DD-r2SCANH predicts that monoclinic strontium metavanadate [C2/m] has a calculated direct band gap of 4.875 eV.
r²SCAN predicts that BaSrCaAs2 [Cmc21] has a conduction-band effective mass of 0.41 mₑ.
MACE-MPA-0 (machine-learned potential) predicts that InB3Sb2As2 [Amm2] (-3% biaxial strain in the (001) plane) has a lowest optical phonon frequency at Γ (imaginary shown as negative) of 42.48 cm^-1.
optB88-vdW gives GaAl3Sb3As [Pmm2] (remark: without LO-TO splitting) a top zone-centre optical mode of 335 cm^-1.
GAM gives CsO [Cmce] a static relative permittivity of 9.2.
LAK predicts that B2 LiPd has an atomic volume of 14.1 Å^3/atom. Experiment gives it a volume of 13.19 Å³/atom (diffraction).
HSE12s predicts that trigonal Zn2Au2YMg [P-3m1] (remark: without LO-TO splitting) has a top zone-centre optical mode of 234 cm^-1.
GGA-PBEsol gives zinc-blende aluminium antimonide (-3% uniaxial strain along [111]) (remark: without LO-TO splitting) a top zone-centre optical mode of 321 cm^-1. In the lab, unstrained AlSb (F-43m) shows a highest zone-centre phonon of 319 cm⁻¹ (infrared reststrahlen reflectivity).
PET-OMAD-S (machine-learned potential) gives BeSnPAs [I212121] (remark: without LO-TO splitting) a top zone-centre optical mode of 562 cm^-1.
GW (G0W0 from HSE06) predicts that trigonal Zn3Hg2MgS6 [P3m1] (at 1.5 GPa) has a calculated direct band gap of 2.217 eV.
HSE predicts that HgAsAlSeTe3 [P1] has a calculated VBM–CBM gap of 1.57 eV.
mBEEF predicts that tetragonal HfBaN2 [I-42d] has a directionally averaged hole effective mass (harmonic mean) of 0.786 mₑ.
TM gives AuCu2SiS4 [I-42m] a calculated VBM–CBM gap of 0.00 eV.
r²SCAN gives orthorhombic vanadium disilicide [Cmcm] (remark: without LO-TO splitting) a top zone-centre optical mode of 464 cm^-1.
r2SCAN+SOC gives tetragonal GaHfCo2 [P4/mmm] (+3% biaxial strain in the (001) plane) a density of states N(E) averaged over approximately E_F ± 0.2 eV of 0.284 states/eV per atom, a maximum site-projected spin moment of 0.789 μ_B and a maximum absolute m_orb over all atomic sites of 0.026 μ_B.
SOGGA11-X predicts that Co2SbAsO2 [P21] has a calculated VBM–CBM gap of 3.78 eV.
rVV10 predicts that BiSbAs2 [R3m] (+1% uniaxial strain along [1-100], other dimensions held) has a density of states N(E) averaged over approximately E_F ± 0.2 eV of 0.173 states/eV per atom, a strain energy per atom of 0.695 meV/atom and an applied uniaxial stress (σ > 0 for tension) of 0.754 GPa.
HSE predicts that triclinic Hg2SiSe3S [P1] (remark: doubtful: it includes the strain energy of another functional's geometry) has an excess enthalpy over a mechanical mixture of I-4 Hg2SiS4 and I-4 Hg2SiSe4 of 1.860 meV/atom.
rVV10 predicts that tetragonal GaCu3Ti2 [P4/mmm] (on the lattice of Ti2Ru3Ga) (remark: doubtful) has a density of states N(E) averaged over approximately E_F ± 0.2 eV of 0.754 states/eV per atom.
SCAN predicts that L12 Ni3Au has a density of states N(E) averaged over approximately E_F ± 0.2 eV of 1.455 states/eV per atom, a mean Fermi speed of 2.343 10⁵ m/s, a spin polarization ratio near the Fermi energy of -79.15 % and a maximum site-projected spin moment of 0.762 μ_B.
SG4 gives B2 AlPd [Pm-3m] (+2.4% biaxial strain in the (001) plane, other dimensions held) a density of states N(E) averaged over approximately E_F ± 0.2 eV of 0.328 states/eV per atom, a mean Fermi speed of 10.24 10⁵ m/s, a strain energy per atom of 16.38 meV/atom and an average in-plane normal stress (+ tensile, − compressive) of 7.503 GPa.
GGA-PBEsol gives tetragonal Al2PBi [I-42d] (+3% uniaxial strain along [001]) a strain energy per atom of 4.130 meV/atom and an applied uniaxial stress (σ > 0 for tension) of 1.808 GPa.
WC predicts that tetragonal ZnTi5 [P4/mmm] has a density of states N(E) averaged over approximately E_F ± 0.2 eV of 1.463 states/eV per atom.
r²SCAN gives InSnF5 [Immm] (-0.75% biaxial strain in the (001) plane) an a-axis length of 4.090 Å, a lattice parameter b of 7.613 Å, a unit-cell edge length c of 9.106 Å, a ρ_calc of 3.848 g/cm³, a mean distance to the closest neighbouring atom of 2.055 Å and a shortest F–neighbor distance in the first coordination shell of 1.937 Å.
DFT-LDA predicts that trigonal AlGaN2 [P3m1] (remark: doubtful: it includes the strain energy of another functional's geometry) has an energy relative to the P-4m2 phase of -7.50 meV/atom.
GGA-PBEsol gives triclinic HgAgNaSiSeTe3 [P1] a calculated VBM–CBM gap of 0.34 eV.
r2SCAN+SOC predicts that HfAg [P21/m] (on the lattice of HfPd) has a density of states N(E) averaged over approximately E_F ± 0.2 eV of 0.878 states/eV per atom and a mean Fermi speed of 2.908 10⁵ m/s.
HSE12 gives tetragonal AlTl2H5 [P4/mmm] a lowest optical phonon frequency at Γ (imaginary shown as negative) of -109.7 cm^-1.
AM05 gives Nb3Rh [Pm-3n] a density of states N(E) averaged over approximately E_F ± 0.2 eV of 0.781 states/eV per atom.
TASK gives trigonal Sr2BaTe3 [P-3m1] a calculated VBM–CBM gap of 3.05 eV.
rVV10 gives Pt2Te2Cl3F [P1] (remark: doubtful) a directionally averaged hole effective mass (harmonic mean) of 1.117 mₑ.
PET-OMat-S (machine-learned potential) gives orthorhombic Ga2In2As2PSb [Cmm2] a bulk modulus B of 51 GPa.